r²SCANh predicts that LiLuO2 (space group I41/amd) (-0.75% biaxial strain in the (110) plane) has a calculated lowest direct bandgap of 5.598 eV.
DFT (PBEsol) gives cesium hydride (space group Pm-3m) (+3% biaxial strain in the (111) plane, other dimensions held) (remark: without LO-TO splitting) a highest-frequency Γ mode without LO–TO splitting of 354 cm-1.
HISS gives Ag2AlGaSe6Zn2 (space group P1) (-4.5% uniaxial strain along [010], other dimensions held) a calculated energy gap of 1.82 eV.
MACE-MPA-0 (machine-learned potential) predicts that CdHfNbC (space group P2/m) has a polycrystalline shear modulus in the Voigt-Reuss-Hill approximation of 58.39 GPa, a VRH Young's modulus of 150.7 GPa, a νH of 0.291, a longitudinal wave speed cL in a polycrystal of 4.527 km s⁻¹, an isotropic aggregate VS of 2.459 km s⁻¹ and a Debye temperature from elastic constants of 317.6 K.
GW (G0W0@HSE06) predicts that PbCl2-type cadmium fluoride has a calculated energy gap of 6.24 eV. As measured, CdF2 (cubic fluorite, Fm-3m) has a band gap of 8.0 eV.
DFT (PBEsol) predicts that Mn2PdAl3 (space group P4/mmm) (spins ferromagnetic) has an atomic volume of 13.1 Å³/atom.
DFT-LDA gives a sheet of Bi2BrClO2 (-1% biaxial strain in its plane) (remark: without LO-TO splitting) a highest-frequency Γ mode without LO–TO splitting of 535 cm-1.
HSE06 hybrid DFT predicts that S7Sn3TeZr (space group P3m1) (+0.8% uniaxial strain along [1-100]) has a D(E) averaged from about 0.4 eV below to about 0.4 eV above EF of 0.115 states/eV per atom.
DFT (PBEsol) gives orthopyroxene magnesium metagermanate (-0.75% biaxial strain in the (001) plane) a calculated energy gap of 3.04 eV. In experiments on unstrained MgGeO3 (Pbca), the optical gap is 5.68 eV (polycrystal, 295 K, diffuse reflectance).
r²SCAN+rVV10 predicts that B4Mo3 (space group Immm) has an atomic volume of 9.6 Å³/atom.
r2SCAN meta-GGA gives C2TaV2 (space group Cmc21) a ρ_calc of 9.551 g/cm3, a mean NN distance of 2.050 Å, a lattice parameter along the a axis of 3.015 Å, a unit-cell edge length b of 9.731 Å, a c-axis length of 7.273 Å and an average distance from the Ta site to its 4 nearest neighbors of 2.253 Å.
GLLB-SC gives Y2H2BrI3 (space group P-3m1) (P-3m1 order with 20% unlike pairs) a reciprocal of the direction-averaged inverse hole effective mass of 1.263 m0.
HISS gives Al3S4 (space group P-43m) a calculated energy gap of 0.00 eV.
PET-OMat-S (machine-learned potential) gives CuS2Y (space group P-4m2) (remark: without LO-TO splitting) a highest-frequency Γ mode without LO–TO splitting of 307 cm-1.
DFT-LDA predicts that AgCl3K (space group R-3c) (started as R-3c) (remark: doubtful: it includes the strain energy of another functional's geometry) has a formation enthalpy of -1.22 eV/atom.
mTASK predicts that B1 yttrium nitride has a calculated energy gap of 1.24 eV. When it is measured, the band gap is 1.5 eV.
PET-MAD-S 1.6 (machine-learned potential) predicts that Hg4SeTe5Zn2 (space group Cm) has a formation enthalpy of -0.34 eV/atom.
HSEsol+SOC predicts that B4Lu2Rh5 (space group Fmmm) has a D(E) averaged from about 0.4 eV below to about 0.4 eV above EF of 0.226 states/eV per atom.
HSE06 hybrid DFT gives AsP3Sb4Sc8 (space group I4/mmm) (remark: doubtful: it includes the strain energy of another functional's geometry) a formation enthalpy of -1.30 eV/atom.
r2SCAN meta-GGA predicts that L21 Co2GaMn has a D(E) averaged from about 0.2 eV below to about 0.2 eV above EF of 0.673 states/eV per atom, an average band velocity magnitude at EF of 2.281 10⁵ m/s, a near-EF spin polarization of 15.89 %, a polycrystalline shear modulus in the Voigt-Reuss-Hill approximation of 100.5 GPa, a VRH Young's modulus of 255.3 GPa and an elastic stiffness coefficient c11 of 254.8 GPa.
GW (G0W0@r²SCAN) predicts that PdTeO3 (space group P21/m) (-1% biaxial strain in the (001) plane) has a photon energy at which the absorption coefficient reaches 10 μm⁻¹ of 2.961 eV, a reflectance at 589 nm of 19.07 %, a refractive index at a wavelength of 589 nm of 2.550, an absorption index k at 589 nm of 0.029, a refractive index at a wavelength of 193 nm of 2.184 and an absorption index k at 193 nm of 1.177.
DFT (PBEsol) gives Fe13Ge3 (space group Pm-3m) (-1.5% uniaxial strain along [110]) a D(E) averaged from about 0.4 eV below to about 0.4 eV above EF of 0.976 states/eV per atom, a near-EF spin polarization of -0.14 %, a maximum local spin moment of 2.482 μ_B, a ΔE vs. the undeformed cell of 1.579 meV atom⁻¹ and an axial stress under uniaxial loading (tensile positive) of -3.002 GPa.
HSE06 hybrid DFT predicts that pyrochlore bismuth stannate (space group Fd-3m) has a lattice parameter along the a axis of 10.61 Å, a ρ_calc of 8.546 g/cm3 and a mean NN distance of 2.127 Å.
PET-OMAD-S (machine-learned potential) gives As2BaZn2 (space group P-3m1) an elastic stiffness coefficient c44 of 24.41 GPa, a νH of 0.258, a longitudinal wave speed cL in a polycrystal of 3.945 km s⁻¹, an isotropic aggregate VS of 2.253 km s⁻¹ and a Debye temperature from elastic constants of 260.2 K.